crystal & space group & system & experimental value & functional & remark & result \\
\hline
calcium lead fluoride (Ca$_{3}$PbF$_{8}$) & Pm$\bar{3}$m & substitutional Cl on the F site, 1 in every 16 substituted & - & PBEsol+D3(BJ) & - & computed largest gap near E$_{F}$ 4.846 eV; computed occupied-unoccupied gap 4.846 eV \\
scandium aluminum indium nitride (Sc$_{2}$AlIn$_{3}$N$_{6}$) & Cm & - & - & PBEsol & - & D$_{calc}$ 5.351 g/cm^3; mean distance to the closest neighbouring atom 2.016 Å; lattice constant a 5.939 Å; lattice parameter b 10.30 Å; unit-cell parameter c 5.874 Å; β (conventional cell) 109.7 ° \\
MoSi2-type OsAl$_{2}$ & - & substitutional Si on the Al site, biaxial ε$_{∥}$ = -1.6% on (001), doping level 1/32 & - & PBE & - & lattice constant a 3.133 Å; unit-cell parameter c 8.417 Å; ⟨d⟩ from the doped site to its 14 NNs 2.790 Å; volumetric strain based on volume per atom -0.276 % \\
intermetallic TiWAl$_{4}$ & Amm2 & neutral W antisite on the Ti site, 36-site supercell, all Δμ = 0 relative to the elemental phases & - & PET-MAD-S 1.6 (machine-learned potential) & - & energy of formation 1.5 eV \\
WNbS$_{2}$Se$_{2}$ & P3m1 & substitutional P on the Se site (next to 3 Nb), 1 in every 8 substituted & - & GFN1-xTB (tight binding) & - & average DOS within approximately ±0.4 eV of the Fermi level 0.594 states/eV per atom \\
MnP & Pnma & (100) surface, 5.1 Å film & - & RPBE & - & net spin moment 1.1 μB/atom \\
L10 NiPt(110) slab & P4/mmm & 7.7 Å thick film & - & PBE & - & net spin moment 0.5 μB/atom \\
hexagonal close-packed lanthanum & - & - & - & PBEsol & - & average DOS within approximately ±0.4 eV of the Fermi level 1.752 states/eV per atom; ω$_{max}$(Γ) of the simulation cell 79.57 cm-1 \\
Bi3SbTe6 & - & neutral Te vacancy (site 1 of 6) in a sheet, 20-atom cell & - & LDA & doubtful & ionization energy 5.2 eV \\
zirconium molybdenum selenide (ZrMoSe$_{4}$) & P$\bar{6}$m2 & substitutional Te on the Se site (next to 3 Zr), 1 in every 16 substituted & - & optB86b-vdW & doubtful: the average over energy may be far from the value at the Fermi level itself, and can even change the other way & average DOS within approximately ±0.4 eV of the Fermi level 0.286 states/eV per atom \\
alpha-cadmium sulfate & Pmn2$_{1}$ & - & a = 6.558, b = 4.698, c = 4.719 Å (diffraction, on the paper's own axes), density 4.69 g/cm³ (rhombic) & PBE & - & lattice constant a 6.588 Å; lattice parameter b 4.857 Å; unit-cell parameter c 4.888 Å; D$_{calc}$ 4.426 g/cm^3; mean distance to the closest neighbouring atom 1.622 Å; mean interatomic distance between sulfur and its 4 nearest neighbouring atoms 1.494 Å \\
CoMn & Pm-3m & (110) surface, 7.9 Å film & - & PBEsol & - & average DOS within approximately ±0.2 eV of the Fermi level 1.189 states/eV per atom; spin polarization around the Fermi energy 29.79 %; largest local spin magnetic moment μ$_{spin}$ 3.212 μ_B \\